Calculated properties

YSe2 (Immm)
functional: hybrid DFT (HSE06)
remark: doubtful: the cell's symmetry or starting geometry may have kept it from a lower structure
theoretical energy band gap: 0.00 eV

Au3GaTe2Se2 (Fmm2), 1 + 1 superlattice
functional: WC
theoretical energy band gap: 0.00 eV

Ni3Pd3Cd2 (P-3m1), (2+2) SL
functional: HSE03
remark: doubtful: the run may have ended in a false, metastable or unconverged electronic or spin state
magnetization M: 0.32 Bohr magnetons per atom

CrHfCN (I-4m2), (1+1) SL
functional: SevenNet-l3i5 (machine-learned potential)
elastic Debye temperature θD: 488.6 K

Al2SSe2 (I4_1md)
functional: DFT-PBEsol
hole effective mass (harmonic mean over directions): 0.478 m0
median optical excitation energy: 5.925 eV

LuHfMnNi2 (Pmmn), (2+2) SL
functional: N12
remark: doubtful: it relaxed to a cell whose proportions differ from the given one's by over 8%
D(E) averaged from about 0.4 eV below to about 0.4 eV above EF: 1.063 states/eV per atom
degree of spin polarisation around EF: -12.47 %
largest atomic spin magnetic moment: 2.573 μB

Sr2Sb2O4BrCl (P-1), 2 + 2 superlattice
functional: DFT (r2SCAN)
hole effective mass (harmonic mean over directions): 1.202 m0

Hf2NiCu3Al2 (P3m1)
functional: DFT (r2SCAN)
formation energy from the elements: -0.44 eV/atom

Hf3Zr3FeSe2 (P-62m), (1+1) SL
functional: hybrid DFT (HSE06)
V/N: 18.9 Å³ per atom

ordered Hf0.5Ti0.5PdNiAl (Pmn2_1), (2+2) SL
functional: DFT (r2SCAN)
formation energy from the elements: -0.70 eV/atom

Hf4MnFeIr2 (P4/nmm), (2+2) SL
functional: DFT-PBEsol
calculated density: 15.61 g/cm3
mean distance to the closest neighbouring atom: 2.751 Å
lattice parameter along the a axis: 4.493 Å
lattice parameter c: 12.74 Å
mean interatomic distance between iron and its 8 nearest neighbouring atoms: 2.754 Å
mean interatomic distance between manganese and its 8 nearest neighbouring atoms: 2.754 Å

KAuCl4 (C2/c)
functional: DFT-PBEsol
formation energy from the elements: -0.97 eV/atom
experiment: KAuCl4 (P21/c): formation enthalpy = -609 kJ/mol, or -1.052 eV/atom (isoperibol solution calorimetry)

ordered HfSi0.5Ge0.5O4 (I-4m2), (1+1) SL
functional: DFT-PBEsol
formation energy from the elements: -3.01 eV/atom

Al2SeSCl2 (Pm)
functional: mTASK
remark: doubtful
conduction-band effective mass: 0.48 m0

PbS2 (Pnnm)
functional: DFT (LDA)
median optical excitation energy: 3.126 eV

tetragonal YNbO4 (I41/a)
functional: hybrid DFT (HSE06)
median optical excitation energy: 9.863 eV

ordered TiCoSi0.5Ge0.5 (Pmc2_1), (4+4) SL
functional: DFT (r2SCAN)
mean interatomic distance between germanium and its 9 nearest neighbouring atoms: 2.512 Å

Mg2Rh2Ga3 (C2/m)
functional: DFT (r2SCAN)
remark: doubtful
lattice parameter along the a axis: 9.470 Å
lattice parameter c: 6.896 Å

Ge3SSeTe (Imm2)
functional: PET-OMat-S (machine-learned potential)
formation energy from the elements: -0.15 eV/atom

Sc4BC (P-4m2), (2+2) SL
functional: DFT-PBEsol
D(E) averaged from about 0.4 eV below to about 0.4 eV above EF: 1.019 states/eV per atom

CuAgAl2O4 (R-3m), 1 + 1 superlattice
functional: MACE-MPA-0 (machine-learned potential)
C44: 34.92 GPa
Poisson's ratio (Voigt–Reuss–Hill average): 0.308

TiRh4Zn2Al (P4/mmm)
functional: DFT-PBEsol
V/N: 13.3 Å³ per atom

A15 Nb3Pt (Pm-3n)
functional: PET-MAD-S 1.6 (machine-learned potential)
formation energy from the elements: -0.44 eV/atom

Sr3Ca3SeTeS4 (P1), (1+1) SL
functional: DFT-PBEsol
remark: doubtful
conduction-band effective mass: 0.39 m0

ordered Zr0.5Ti0.5PtSi2 (C2/m), (2+2) SL
functional: DFT (LDA)
D(E) averaged from about 0.4 eV below to about 0.4 eV above EF: 0.320 states/eV per atom

YSeS (Pmmm), (1+1) SL
functional: hybrid DFT (HSE06)
lowest photon energy hν with α ≥ 10 μm⁻¹: 3.692 eV
589 nm reflectivity: 21.61 %
refractive index at a wavelength of 589 nm: 2.737
extinction coefficient k at 589 nm: 0.044
refractive index at a wavelength of 193 nm: 2.496
extinction coefficient k at 193 nm: 1.761

CuHg2GaSe2S2 (Cm), (2+2) SL
functional: DFT-PBEsol
theoretical energy band gap: 0.00 eV

MgSnSi2O6, sheet
functional: HSE12
theoretical min. direct gap: 5.056 eV

HfPtCo4 (F-43m)
functional: SevenNet-0 (machine-learned potential)
Poisson's ratio (Voigt–Reuss–Hill average): 0.388
speed of sound (longitudinal, polycrystalline): 4.580 km s⁻¹
shear sound speed (polycrystalline): 1.958 km s⁻¹
elastic Debye temperature θD: 279.8 K

Mg2ZrTiO6 (R3), 2 + 2 superlattice
functional: rigid-ion Morse (force field)
V/N: 11.0 Å³ per atom

NiCu3 (I4/mmm)
functional: DFT (r2SCAN)
589 nm reflectivity: 63.53 %
refractive index at a wavelength of 589 nm: 2.311
extinction coefficient k at 589 nm: 3.793
refractive index at a wavelength of 193 nm: 1.151
extinction coefficient k at 193 nm: 1.834

ordered CaHf0.5Ti0.5Sb2 (P2_1/m), (2+2) SL
functional: DFT-PBEsol
formation energy from the elements: -0.70 eV/atom